formula	symmetry	case	method	remark	result	measured
hexagonal ScAuAl	#190	-	DFT-PBEsol	doubtful: the k-mesh, or the interpolation on it, may be too coarse	cell length a 7.116 angstrom; c-axis length 7.434 angstrom	a = 7.229, c = 7.242 Å (single crystal, 295 K, single-crystal X-ray diffraction)
Ba2Cd2Sb3	C2/m	-	PBEsol+D3(BJ)	-	calculated energy gap between occupied and unoccupied states 0.000 eV	-
cubic TiVCrMn (110) surface	#216	thickness t = 6.2 Å	MACE-MPA-0 (machine-learned potential)	-	surface energy per unit area 2.38 J/m^2	-
orthorhombic RbCuO<sub>2</sub> (100) surface	#63	thickness t = 4.9 Å	DFT-PBEsol	-	valence band maximum below the vacuum level 2.96 eV	-